r²SCAN predicts that Zr3Al3N in Fd-3m, no. 227 has a bulk elastic modulus of 144 GPa. r²SCAN predicts that Ba2WO5 in P4mm, no. 99 has a bulk elastic modulus of 53 GPa. r²SCAN predicts that ScAsS in Pnma, no. 62 has a bulk elastic modulus of 54 GPa. r²SCAN predicts that Mg2Si5O12 in P2/c, no. 13 has a bulk elastic modulus of 47 GPa. r²SCAN+rVV10 predicts that CaNi2Si2 in I4/mmm has a bulk elastic modulus of 118 GPa. GGA-PBEsol gives Co3P in P4/nmm a bulk elastic modulus of 242 GPa. r²SCAN predicts that ZnSc8Ti9N18 in C2/m, no. 12 has a bulk elastic modulus of 250 GPa. r²SCAN predicts that post-perovskite calcium iridate has a bulk elastic modulus of 180 GPa. In experiments on it, the bulk modulus is 181 GPa (single crystal, single-crystal compression to 8 GPa).